orthorhombic Ge4SiTeY6 in Pmmn, #59 by r2SCAN -> volume 24.3 Å³/atom
hexagonal FLaO3Si in P-62c, #190 by r2SCAN -> enthalpy of formation -3.62 eV per atom
Na2CdTe2 in Ibam by r2SCAN+rVV10 -> volume 30.9 Å³/atom
Ti2Au in I4/mmm, (001) surface by r2SCAN -> surface energy per unit area 1.67 J/m^2
orthorhombic AcI3 (actinium iodide) in Cmcm, #63 by r2SCAN+rVV10 -> computed minimum direct band gap 2.83 eV
monoclinic Ba2C5N10Y2 in C2/m, #12 by PBEsol -> enthalpy of formation -0.81 eV per atom
Ni6CuGe in Fm-3m, (110) surface by r2SCAN -> surface energy per unit area 2.17 J/m^2
rhombohedral B6Ba3Ca2N12Na2Sr3 in R-3m, #166 by PBEsol ΔSCF, scaled to measurement -> estimated lowest 4f→5d absorption energy of Ce³⁺ 2.75 eV
Sr7Co16RhO32 in Pm by r2SCAN+U -> B0 165 GPa
tetragonal TaW3Si8 (tantalum tungsten silicide) in P4/mmm, #123, (100)-oriented surface by r2SCAN -> Ead (intact H2O, r2SCAN) -0.92 eV
trigonal CaO6SnTe in P312, #149 by HSE06 -> position of the strongest Raman peak above 50 cm⁻¹ (HSE06) 709 cm⁻¹, HSE06 differential Raman cross section per unit volume of the most intense peak above 50 cm⁻¹ 153.7 10⁻⁹ per cm and steradian, total Raman dS/dΩ (HSE06, non-LO modes with ω > 50 cm⁻¹) 269.3 10⁻⁹ per cm and steradian, area of the most intense Raman band as a percentage of the total spectral area (HSE06) 57 %, frequency of the highest optical mode at Γ calculated with the HSE06 hybrid functional, neglecting LO–TO splitting 709 cm⁻¹
orthorhombic N4OSiThY2 in Fmm2, #42 by r2SCAN -> theoretical density 7.46 g/cm3, decomposition energy (negative if stable) 106 meV/atom, atomisation energy per atom 6.61 eV per atom
Be4Se3S in P63mc by HSE06 -> computed band gap 3.90 eV
monoclinic GeN3NaSi in P2_1, #4 by r2SCAN+rVV10 -> B0 177 GPa
orthorhombic Ce2Ni4Al3 intermetallic in Cmce, #64 by r2SCAN -> theoretical density 6.91 g/cm3, decomposition energy (negative if stable) 57 meV/atom, atomisation energy per atom 4.66 eV per atom, N(EF) 0.88 per eV per atom
CaMgTe2 in R-3m by r2SCAN+rVV10 -> magnetic moment per atom 0.00 Bohr magnetons per atom